First-principles data

At the r2SCAN meta-GGA level, Ta4RhFe3 [P4/mmm] (+1.5% shear strain between [100] and [001]) shows a net magnetic moment μ of 0.5 μ_B/atom.
According to DFT (PBEsol), HMnOF [Cmc2_1] has a net magnetic moment μ of 0.0 μ_B/atom.
In experiments on unstrained Mn2FeSn (alloy, P63/mmc), the saturation moment per atom is 1.045 μB (5 K, neutron powder diffraction). According to DFT (PBEsol), Mn2FeSn [P4/mmm] (on the lattice of Mn2FeGe) has a net magnetic moment μ of 1.4 μ_B/atom.
According to r2SCAN meta-GGA, CoCu3 [Pmmn] (remark: not the ground state; doubtful: the cell isn't fully relaxed) has a net magnetic moment μ of 0.5 μ_B/atom.